{"formula": "rhombohedral ordered Ge₀.₁Si₀.₉", "sg": "R3m", "xc": "PBEsol", "formation energy per atom [eV per atom]": 0.01}
{"formula": "trigonal GeBi₃SbTe₇", "sg": "P3m1", "xc": "r2SCAN+rVV10", "remark": "doubtful: it includes the strain energy of another functional's geometry", "formation energy per atom [eV per atom]": -0.20}
{"formula": "rhombohedral ordered Cd₀.₅Hg₀.₅S", "sg": "R3m", "xc": "PBEsol", "formation energy per atom [eV per atom]": -0.40}
{"formula": "trigonal Zr₃Se₄Te₂", "sg": "P3̄m1", "xc": "LAK", "remark": "doubtful: it includes the strain energy of another functional's geometry", "formation energy per atom [eV per atom]": -1.23}
{"formula": "Gd2NiCu4B4", "sg": "C2/m", "xc": "PBE+U", "formation energy per atom [eV per atom]": -0.21}
{"formula": "monoclinic Ga₄AsN₃", "sg": "Cm", "xc": "PET-MAD-S 1.6 (machine-learned potential)", "formation energy per atom [eV per atom]": -0.30}
{"formula": "NiCu2Zn", "sg": "P4/mmm", "xc": "PBE", "formation energy per atom [eV per atom]": -0.12}
{"formula": "rhombohedral ordered CdSe₀.₅Te₀.₅", "sg": "R3m", "xc": "PBE", "formation energy per atom [eV per atom]": -0.52}
{"formula": "orthorhombic ordered Ta₀.₂Nb₀.₈P", "sg": "Amm2", "xc": "PBEsol", "formation energy per atom [eV per atom]": -1.08}
{"formula": "rhombohedral bismuth iodide", "sg": "R3̄", "xc": "PBE+D3(BJ)", "formation energy per atom [eV per atom]": -0.79, "measured": "formation enthalpy -36 kcal/mol (AsI3 type, 298 K)"}
{"formula": "tetragonal HfNbO₄", "sg": "I4₁md", "xc": "optB86b-vdW", "remark": "doubtful: it includes the strain energy of another functional's geometry", "formation energy per atom [eV per atom]": -3.20}
{"formula": "cubic SnZn₃Hf₄O₁₂", "sg": "Im3̄", "xc": "PBE", "remark": "doubtful: it includes the strain energy of another functional's geometry", "formation energy per atom [eV per atom]": -2.54}
{"formula": "monoclinic ordered GaP₀.₈₇₅Sb₀.₁₂₅", "sg": "Cm", "xc": "PET-OMat-S (machine-learned potential)", "formation energy per atom [eV per atom]": -0.35}
{"formula": "GaVO4", "sg": "P-421m", "xc": "PBE", "formation energy per atom [eV per atom]": -1.96}
{"formula": "tetragonal Ru₂CoNiSi₈", "sg": "P4mm", "xc": "MACE-MPA-0 (machine-learned potential)", "formation energy per atom [eV per atom]": -0.38}
{"formula": "BeZnS2", "sg": "P3m1", "xc": "PBEsol", "formation energy per atom [eV per atom]": -0.90}
{"formula": "orthorhombic PdTiGe₂", "sg": "Pmm2", "xc": "PBEsol", "formation energy per atom [eV per atom]": -0.45}
{"formula": "TbFe4Al2", "sg": "P42/mnm", "xc": "PBE", "formation energy per atom [eV per atom]": -0.15}
{"formula": "LiNbO3-type lithium metatantalate", "xc": "PBEsol", "formation energy per atom [eV per atom]": -2.79, "measured": "formation enthalpy -1419.2 kJ/mol (hexagonal, 298 K)"}
{"formula": "cubic HfWC₂", "sg": "Fd3̄m", "xc": "TPSS", "remark": "doubtful: it includes the strain energy of another functional's geometry", "formation energy per atom [eV per atom]": -0.56}
{"formula": "monoclinic Ag₃Cu₅O₄", "sg": "C2", "xc": "MACE-MPA-0 (machine-learned potential)", "formation energy per atom [eV per atom]": -0.39}
{"formula": "rhombohedral BiAl₃O₆", "sg": "R3", "xc": "r2SCAN", "formation energy per atom [eV per atom]": -2.64}
{"formula": "monoclinic VW₂CN₂", "sg": "Cm", "xc": "PET-MAD-S 1.6 (machine-learned potential)", "formation energy per atom [eV per atom]": -0.62}
{"formula": "tetragonal Cu₂ZnO₄", "sg": "I4₁/amd", "xc": "LDA", "formation energy per atom [eV per atom]": -1.01}
{"formula": "NaCl-type zinc(II) selenide", "xc": "RPBE", "formation energy per atom [eV per atom]": -0.34, "measured": "ZnSe (F-43m): formation enthalpy -163.2 kJ/mol (298 K)"}
{"formula": "HfCrCN", "sg": "P3m1", "xc": "PBEsol", "formation energy per atom [eV per atom]": -0.54}
{"formula": "rhombohedral Ni₇PbO₁₂", "sg": "R3̄", "xc": "PBE+U", "formation energy per atom [eV per atom]": -0.96}
{"formula": "LiAu", "sg": "R-3m", "xc": "PET-MAD-S 1.6 (machine-learned potential)", "formation energy per atom [eV per atom]": -0.42}
{"formula": "tetragonal LaSi₆", "sg": "P4/nbm", "xc": "MACE-MPA-0 (machine-learned potential)", "formation energy per atom [eV per atom]": -0.03}
{"formula": "tetragonal Hf₄NbN₅", "sg": "I4/mmm", "xc": "PBEsol", "remark": "doubtful: it includes the strain energy of another functional's geometry", "formation energy per atom [eV per atom]": -1.80}
{"formula": "Sc5Al2N7", "sg": "R-3m", "xc": "RPBE", "remark": "doubtful: it includes the strain energy of another functional's geometry", "formation energy per atom [eV per atom]": -1.69}
{"formula": "orthorhombic YAg", "sg": "Cmcm", "xc": "TPSS", "remark": "doubtful: it includes the strain energy of another functional's geometry", "formation energy per atom [eV per atom]": -0.28, "measured": "YAg (Pm-3m): formation enthalpy -53.6 kJ/mol, or -0.278 eV/atom"}